1. zinc-blende gallium antimonide(110) slab, 4.4 Å slab: PBE calculated band gap 0.94 eV; vs observed: bulk GaSb (zinc blende, F-43m): band gap = 0.72 eV (300 K, optical absorption)